{"compound": "BaIrF6(11-20)", "space_group": "R-3", "system": "F termination above F, F and BaIr", "method": "r2SCAN", "energy of filled surface states above the top of the valence band [eV]": 0.36, "azimuthally averaged tensile surface stress [N/m]": 0.7}
{"compound": "TaGe2", "space_group": "P6222", "expt.": "volume 15.79 Å³/atom (diffraction)", "method": "r2SCAN", "V/N [Å³/atom]": 16.0}
{"compound": "CdI2-type GeI2(10-11)", "space_group": "P-3m1", "system": "I termination above Ge", "method": "r²SCAN+rVV10", "γ_surf [J/m^2]": 0.26}
{"compound": "In6MoO12", "space_group": "R-3", "system": "molybdenum-on-indium antisite, at the allowed chemical potentials that minimize its formation energy", "method": "r²SCAN with HSE06 band edges", "defect formation energy at mid-gap [eV]": -2.97}
{"compound": "LaRhO3", "space_group": "Pnma", "system": "fluorine atom occupying an oxygen lattice site, Wyckoff position 8d at (0.2, 0.55, 0.7), chemical potential limit that minimizes the defect formation energy", "method": "r²SCAN with HSE06 band edges", "remark": "further charges may be stable", "formation energy at the VBM for charge state +1 [eV]": 0.15, "formation energy at the VBM for charge state 0 [eV]": 1.73}
{"compound": "MgNb2O6", "space_group": "Pbcn", "system": "O vacancy, site 8d at 0.08 0.12 0.59", "method": "DD-RSH-CAM", "remark": "further charges may be stable", "emission bandwidth at 300 K for hole capture by a center of charge +1 [eV]": 0.79}
{"compound": "CuCrHfS4(110)", "space_group": "Imma", "system": "a half layer of Cu termination above S", "method": "r2SCAN", "azimuthally averaged tensile surface stress [N/m]": 0.3}
{"compound": "ordered Hg0.25Cd0.75Te", "space_group": "P-4m2", "system": "lithium atom occupying a mercury lattice site, at the allowed chemical potentials that minimize its formation energy", "method": "r²SCAN+rVV10 with HSE06 band edges", "formation energy at the VBM for charge state +1 [eV]": 0.92, "formation energy at the VBM for charge state 0 [eV]": 0.72, "formation energy at the VBM for charge state -1 [eV]": 0.75}
{"compound": "InPS4(112)", "space_group": "I-4", "system": "S termination above InP, from the bulk band edges", "method": "r2SCAN", "ionisation energy [eV]": 6.46}
{"compound": "Cs2NaC6N9(11-20)", "space_group": "P6_3/m", "system": "N termination above a half layer of C4N4, a half layer of C4N4, N and N", "method": "r2SCAN", "γ_surf [J/m^2]": 0.19}
{"compound": "Bi3ScO6", "space_group": "R-3", "system": "Sc vacancy, site 3a at 0 0 0, in the growth that favours it most", "method": "r²SCAN with HSE06 band edges", "formation energy at the VBM for charge state -3 [eV]": 4.73}
{"compound": "3C-SiC", "space_group": "F-43m", "system": "vacancy–oxygen complex (V_{Si}–O_{C})", "method": "HSE06", "total magnetisation (charge state +1) [μB]": 1, "total magnetisation (charge state 0) [μB]": 2, "total magnetisation (charge state -1) [μB]": 1}
{"compound": "Cd3SeS2", "space_group": "Fdd2", "system": "(010) surface, ending in Cd2SeS over Cd, from the bulk band edges", "method": "r²SCAN+rVV10", "E_vac − E_CBM [eV]": 4.90}
{"compound": "alpha-NaFeO2-type KBiSe2(0001)", "system": "a half layer of K termination above Se, from the bulk band edges", "method": "HSE06", "E_vac − E_CBM [eV]": 0.69}
{"compound": "La3Cu2Al3(100)", "space_group": "Cmcm", "system": "La3Cu2Al3 termination above La3Cu2Al3", "method": "r2SCAN", "displacement of surface copper atoms away from the middle of the slab [angstrom]": -0.29}
{"compound": "D023-ZrGa3(101)", "space_group": "I4/mmm", "system": "Ga termination above Ga, Ga and Zr and, on the other side, Ga termination above Ga and Zr", "method": "r2SCAN", "average surface formation energy [J/m^2]": 1.37, "average tensile surface stress (τ_11 + τ_22)/2 [N/m]": 1.6}